{"formula": "WO2Se", "sg": "P4/mmm", "xc": "PET-OMat-S (machine-learned potential)", "average volume per atom [Å³ per atom]": 18.7}
{"formula": "Mg₃Ga₂O₅Cl₂", "sg": "I4/mmm", "xc": "PBE+D3(BJ)", "harmonic average of the effective mass of holes over crystal directions [m0]": 1.316}
{"formula": "ZnCdO₂", "sg": "P4/mmm", "xc": "SCAN", "theoretical band gap [eV]": 0.00}
{"formula": "MgNiSe₂", "sg": "Cm", "xc": "GGA-PBE", "D(E) averaged from about 0.4 eV below to about 0.4 eV above EF [states/eV per atom]": 0.682, "near-EF spin polarization [%]": -15.17, "maximum site-projected spin moment [μ_B]": 0.640}
{"formula": "Al₆P₅As", "sg": "P3m1", "xc": "vdW-DF-C09", "electron effective mass [m0]": 0.35}
{"formula": "BiSbTe3", "case": "sheet", "xc": "rev-vdW-DF2", "E_vac − E_VBM [eV]": 5.24}
{"formula": "Mg3ZnO4", "sg": "Pm-3m", "case": "+1.2% uniaxial strain along [111]", "xc": "PET-MAD-S 1.6 (machine-learned potential)", "ΔE vs. the undeformed cell [meV/atom]": 1.394, "axial stress under uniaxial loading (tensile positive) [GPa]": 3.892}
{"formula": "AlScHf2O7", "sg": "C2", "xc": "GGA-PBEsol", "mean distance d_avg of the 6 nearest atoms from the Al site [Å]": 2.184}
{"formula": "NaAgFBr", "sg": "R3m", "xc": "GGA-PBEsol", "remark": "doubtful", "average high-frequency dielectric constant": 3.759, "n∞ (orientational average)": 1.939}
{"formula": "zinc-blende boron monoarsenide", "case": "under 3 GPa", "xc": "MS2", "theoretical band gap [eV]": 1.51, "expt.": "BAs (cubic, F-43m) at ambient pressure: band gap = 1.81 eV"}
{"formula": "Hf₂Ge", "sg": "I4/mcm", "case": "+2% equibiaxial strain in (001)", "xc": "GGA-PBE", "remark": "doubtful", "ΔE vs. the undeformed cell [meV/atom]": 12.44}
{"formula": "SnGeSe₂", "sg": "Pmc2₁", "case": "+0.5% equibiaxial strain in (001)", "xc": "LDA", "harmonic average of the effective mass of holes over crystal directions [m0]": 0.327, "ΔE vs. the undeformed cell [meV/atom]": 0.346, "⟨σ∥⟩ (tension positive) [GPa]": 0.459}
{"formula": "NiAs-type chromium(II) telluride", "xc": "GGA-PBE", "a [Å]": 4.131, "lattice constant c [Å]": 6.305, "ρ_calc [g/cc]": 6.402, "average nearest-neighbour interatomic distance [Å]": 2.859, "expt.": "a = 3.98, c = 6.21 Å (NiAs type (B8))"}
{"formula": "HfGe₃O₈", "sg": "Cmmm", "xc": "GGA-PBE", "ρ_calc [g/cc]": 6.899, "average nearest-neighbour interatomic distance [Å]": 1.935, "a [Å]": 6.419, "b-axis lattice constant [Å]": 6.540, "lattice constant c [Å]": 6.013, "mean distance d_avg of the 6 nearest atoms from the Ge site [Å]": 1.938}
{"formula": "DyFe4Si2", "sg": "Pmn21", "xc": "GGA-PBE", "average volume per atom [Å³ per atom]": 13.5}
{"formula": "GeScSb3S7", "sg": "P3m1", "case": "-3% uniaxial strain along [0001]", "xc": "GGA-PBEsol", "remark": "doubtful: it includes the strain energy of another functional's geometry", "ΔE vs. the undeformed cell [meV/atom]": -1.229}
{"formula": "ScY₂AlO₆", "sg": "R3", "xc": "r²SCAN", "remark": "doubtful", "electron effective mass [m0]": 1.75}
{"formula": "InGaNSb", "sg": "R3m", "xc": "GGA-PBEsol", "average Fermi velocity [10⁵ m/s]": 5.282}
{"formula": "CsLiCdF₄", "sg": "P4/mmm", "xc": "HSEsol", "theoretical minimum direct energy gap [eV]": 5.775}
{"formula": "cubic perovskite strontium zirconium trioxide", "case": "+3% equibiaxial strain in (111)", "xc": "WC", "average volume per atom [Å³ per atom]": 14.7, "expt.": "unstrained SrZrO3 (Pnma): volume = 13.79 Å³/atom (diffraction)"}
{"formula": "Sc3AlN4", "sg": "R-3m", "xc": "LAK", "harmonic average of the effective mass of holes over crystal directions [m0]": 0.433}
{"formula": "ZrSeTe", "sg": "P3m1", "xc": "rVV10", "remark": "doubtful: it includes the strain energy of another functional's geometry", "ΔEf [eV atom⁻¹]": -1.05}
{"formula": "CuTi", "sg": "Pm3̄m", "case": "in the CuZr lattice", "xc": "GGA-PBEsol", "remark": "doubtful", "total magnetic moment per atom [μB/atom]": 0.47}
{"formula": "Mn₂STe", "sg": "Pm", "case": "+1.5% strain along the [100] axis, no transverse cell relaxation", "xc": "HSE", "maximum site-projected spin moment [μ_B]": 4.297}